Cs2HgSn3Se8 (P212121): calculated and measured properties

Density
- calculated, r²SCAN+rVV10: 5.17 g/cm³
- lab: 5.194 g/cm³ (orthorhombic, calculated from X-ray cell)

Volume
- calculated, HSE06+D3: 31.8 Å³/atom
- calculated, r²SCAN+rVV10: 33.37 Å³/atom
- calculated, HSEsol: 33.68 Å³/atom
- calculated, DFT-r2SCAN: 35.39 Å³/atom
- calculated, revPBE+D3: 32.66 Å³/atom
- calculated, DFT (LDA): 30.7 Å³/atom
- calculated, DFT-PBEsol: 32.85 Å³/atom
- calculated, PBE0: 36.95 Å³/atom
- calculated, AM05: 36.62 Å³/atom
- calculated, vdW-DF-cx: 32.62 Å³/atom
- calculated, optB88-vdW: 33.93 Å³/atom
- calculated, DFT-PBE: 37.78 Å³/atom
- calculated, r²SCAN0: 35.2 Å³/atom
- calculated, DFT-HSE06: 37.11 Å³/atom
- lab: 33.20 Å³/atom (293 K, diffraction)

Band gap
- calculated, r²SCANh, on the r²SCAN+rVV10 structure: 1.94 eV
- calculated, DFT-HSE06: 2.19 eV
- calculated, DFT-PBEsol: 0.93 eV
- calculated, vdW-DF3-opt2: 0.80 eV
- calculated, r²SCAN0, on the r²SCAN+rVV10 structure: 2.73 eV
- calculated, DFT-r2SCAN: 1.54 eV
- calculated, optB86b-vdW: 0.86 eV
- calculated, AM05: 1.28 eV
- calculated, DFT-PBE: 1.20 eV
- calculated, vdW-DF2: 0.68 eV
- calculated, DFT (LDA): 0.75 eV
- calculated, BEEF-vdW: 1.19 eV
- calculated, r²SCANh: 2.13 eV
- calculated, PBE0: 2.85 eV
- lab: 1.96 eV (orthorhombic)